compound; symmetry; system; method; remark; calculated bandgap [eV]; expt.
alpha-ruthenium tetraphosphide; No. 14; -; GW (G₀W₀@r²SCAN); -; 1.05; band gap 0.38 eV (r, CdP4 type, powder, 300 to 500 K, thermal gap, twice the resistivity activation energy, resistivity vs temperature)
In2AlSb3(1 0 0) surface; No. 36; 8.9 Å thick film; HISS; -; 0.00; -
ordered Ba0.75Sr0.25(0 0 1) surface; No. 63; 13.7 Å thick film; HSE; -; 0.00; -
LaRhGa3; No. 107; -; HSE; -; 0.00; -
ordered Sr0.5Ca0.5Si2(1 0 0) surface; No. 119; 8.6 Å thick film; HSE03+SOC; -; 0.00; -
Hf3Sb(1 0 0) surface; No. 82; 11.1 Å thick film; GGA-PBEsol; -; 0.00; -
BaZn2Al(11-20) surface; No. 160; 4.3 Å thick film; rMS-RPBEl; -; 0.00; -
Ba4Sr2N3H3; C2/m; -; GGA-PBEsol; -; 1.71; -
Hf2TiIrO8; -; (010) slab, film thickness ca. 10 Å, Miller indices {110} in the underlying tetragonal lattice, S substitution at the outermost O positions; HSE; -; 0.00; -
Cs2AuBr7(1 0 0) surface; No. 139; 11.9 Å thick film; GGA-PBEsol; -; 0.95; -
NaLiRa2Ag2As4; C222; -; HSE; -; 0.00; -
Cu2SiS3; No. 36; -; HSE; -; 2.50; Cu2SiS3 (phase not stated): band gap 2.56 eV
Pd6AgBi; No. 123; -; PBEsol+DMFT; -; 0.00; -
Fr4RbBr5; Immm; (010) surface, 3.6 Å film; r²SCAN; -; 4.63; -
ordered Zr0.2Ti0.8(0 0 1) surface; No. 87; 8.3 Å thick film; HSE; -; 0.00; -
IrCoNiAl3; No. 38; -; HSE; -; 0.00; -
Nb4VGe3; No. 140; -; HSE; -; 0.00; -
Y2ScZr3N6; C2/m; (010) surface, 4.9 Å film; r²SCAN+SOC; -; 0.00; -
Hf2N2Se; Immm; (100) surface, 12.4 Å film; HSE; -; 1.39; -
MnSe; P63mc; (10-10) surface, 3.6 Å film; SCAN+rVV10; not the ground state; 1.18; MnSe (P63mc): band gap 3.5 eV (nanostructure, optical gap)
SrPtH4(0 0 1) surface; No. 71; 7.0 Å thick film; HSEsol; -; 2.95; -
CdI2-type SiS2; P-3m1; -; MGGAC; -; 2.33; -
ordered Sr0.8Ca0.2Te; No. 139; -; r²SCAN; -; 2.12; -
MnNiSn(1 1 0) surface; No. 216; 10.2 Å thick film; r²SCAN+rVV10; -; 0.00; -